Task: estimate the r2SCAN meta-GGA result for hexagonal MnNiAs (space group P-62m).
Answer: total magnetic moment per atom 0.00 Bohr magnetons per atom

Task: estimate the r2SCAN+rVV10 result for hexagonal WMoSe₂S₂ (space group P-6m2) (temperature: 300).
Answer: phonon thermal conductivity along the c axis at room temperature from r2SCAN Boltzmann transport calculations 2.45 W/(m·K)

Q: What does harmonic phonons (r2SCAN+U, with PBEsol+U's Born charges) give for tetragonal Fe₂O₃ (space group I4₁/amd) (element: Fe)?
A: The r2SCAN+U rms vibrational amplitude of Fe per Cartesian direction at 0 K is 0.0394 Å and the r2SCAN+U rms vibrational amplitude of Fe per Cartesian direction at 298 K is 0.07 Å.

Task: estimate the G₀W₀@r2SCAN (with r2SCAN's spin-orbit coupling added) result for PbF2 (space group Fm-3m).
Answer: theoretical lowest direct G₀W₀ quasiparticle gap including SOC 6.88 eV and theoretical difference between the direct and fundamental band gaps (G0W0+SOC) 0.15 eV

Q: What does r2SCAN meta-GGA give for Be5PtTe6 (space group P42/mmc)?
A: The cell volume per atom is 23.3 A^3/atom.

Task: estimate the r2SCAN meta-GGA result for the orthorhombic Li₂Ti₃Pd₂AuIn₃ (110) surface (space group Imm2).
Answer: surface energy per unit area 1.40 J/m^2

Q: What does r2SCAN meta-GGA give for orthorhombic ReRuB₄ (space group Pmma)?
A: The formation energy per atom is -0.39 eV/atom.

Task: estimate the r2SCAN with the gap of HSE06, with independent particles result for trigonal AlSi₃C₃N (space group P3m1).
Answer: largest principal static electronic refractive index n(0) 2.41 and single-oscillator energy E0 8.5 eV

Q: What does r2SCAN+rVV10 give for the monoclinic CsSmW₂O₈ (110) surface (space group C2/c) (remark: 4f levels left out)?
A: The IP is 6.64 eV.

Task: estimate the phonons alone in PBEsol, with the spins held in order, at 300 K result for tetragonal Fe₂NiPt (space group P4/mmm).
Answer: phonon-limited electrical resistivity at room temperature 3.77 μΩ·cm and electron MFP for e-ph scattering ℓe-ph(300 K) 36.1 nm

Q: What does r2SCAN meta-GGA give for Mo3AlGe3Si2 (space group P1)?
A: The G-modulus is 142 GPa and the Young modulus is 341 GPa.

Q: What does r2SCAN meta-GGA give for monoclinic SrHoNiH₅ (space group P2₁/m)?
A: The cell volume per atom is 10.9 A^3/atom.

Q: What does r2SCAN meta-GGA give for the triclinic NaCa₃Gd₄Ti₃Ta₄NbO₂₈ (010) surface (space group P1)?
A: The surface energy per unit area is 0.95 J/m^2.

Q: What does r2SCAN meta-GGA give for triclinic Pd₅Au₂O₈ (space group P-1)?
A: The total magnetic moment per atom is 0.00 Bohr magnetons per atom.

Task: estimate the r2SCAN+rVV10, for the best-conducting or the mean polarisation result for cubic BiSb₄S₈ (space group F-43m) (remark: above a zero of ε1 at 0.13 eV that is too damped to count).
Answer: lowest plasmon energy for the most conductive or the average polarisation 0.64 eV

Task: estimate the r2SCAN meta-GGA result for orthorhombic LaRh₃O₆ (space group Pnma).
Answer: density 7.64 g/cm³, energy relative to competing phases 8 meV per atom and atomisation energy per atom 5.36 eV/atom

Q: What does r2SCAN+D4 give for CdZrTe2I2 (space group P-3m1)?
A: The cell volume per atom is 34.2 A^3/atom.

Q: What does phonons alone in PBEsol, at 300 K, with spin-orbit coupling give for LaInBiSb (space group P21/m)?
A: The electron-phonon resistivity at room temperature (SOC included) is 32.77 μΩ·cm and the electron mean free path at room temperature including spin-orbit coupling is 10.5 nm.

Task: estimate the r2SCAN+rVV10 result for orthorhombic NbO₂Br (space group Pnma).
Answer: total magnetic moment per atom 0.00 Bohr magnetons per atom

Task: estimate the rev-vdW-DF2 result for orthorhombic HfSe₅ (space group Pmmn).
Answer: cell volume per atom 26.9 A^3/atom

Task: estimate the OFR2 result for cubic Fe₂NiSi (space group Fm-3m).
Answer: total magnetic moment per atom 0.81 Bohr magnetons per atom
In experiments on Fe2NiSi (inverse Heusler, Hg2CuTi type, F-43m), the saturation moment per atom is 1.025 μB (SQUID magnetometry).

Q: What does HSE06 hybrid DFT give for Tl2NiAs4Se8 (space group P-1)?
A: The theoretical minimum direct energy gap is 1.70 eV and the theoretical fundamental gap including spin–orbit effects is 1.41 eV.

Q: What does r2SCAN meta-GGA give for the tetragonal Ba₄BiNSe (001) surface (space group I4mm)?
A: The surface energy per unit area is 0.28 J/m^2.

Task: estimate the r2SCAN meta-GGA result for ScO2 (space group Immm).
Answer: total magnetic moment per atom 0.00 Bohr magnetons per atom